First-principles data

Calculations on CdCl2 [P-4m2, No. 115] with r2SCAN+rVV10 yield a volume of 27.5 Å³/atom. In experiments on CdCl2 (R-3m), the volume is 24.94 Å³/atom (diffraction).
With PET-OMat-S (machine-learned potential), we obtain for KNbH3 [Pm-3m] a formation energy of 0.14 eV/atom.
Calculations on Fe3SO6 [R3, No. 146] (pressure: 5 GPa) with GGA-PBEsol yield a calculated band gap of 0.00 eV.
Calculations on ZrTi2N3 [P-3m1] (at 5 GPa) with PW91 yield a calculated band gap of 0.00 eV.
Calculations on H12CuPbN2O6 [P-1, No. 2] with SevenNet-0+D3(BJ) (machine-learned potential) yield a formation energy of -0.81 eV/atom.
With PET-MAD-S 1.6 (machine-learned potential), we obtain for WNb [Pm-3m] (at 16 GPa) a volume of 15.6 Å³/atom.
Calculations on vacancy-ordered double perovskite Cs2TeCl6 [Fm-3m, No. 225] (-1.5% uniaxial deformation along [110]) with HSE06@PBE yield a calculated band gap of 3.39 eV. In the lab, unstrained Cs2TeCl6 (Fm-3m) shows an optical gap of 3.15 eV (powder, 300 K, UV-vis absorption).
With GGA-PBEsol, we obtain for Sn4ZnS5 [I4/mmm, No. 139] a volume of 23.0 Å³/atom.
Calculations on CdHg2ZnTe4 [Pmm2] with MACE-MPA-0+D3(BJ) (machine-learned potential) (remark: without LO-TO splitting) yield a highest zone-center phonon of 169 cm-1.
With PBE+D3(BJ), we obtain for SnCdO2 [P4mm, No. 99] (pressure: 4 GPa) a volume of 15.4 Å³/atom.
Calculations on Sr2NbZrO6 [P4/mmm, No. 123] with GGA-PBE (remark: without LO-TO splitting) yield a highest zone-center phonon of 688 cm-1.
With LDA, we obtain for TaMo3N4 [P2/m] (+2.25% uniaxial strain along [001], other dimensions held) a density of states within about 0.2 eV of the Fermi level of 0.509 states/eV per atom.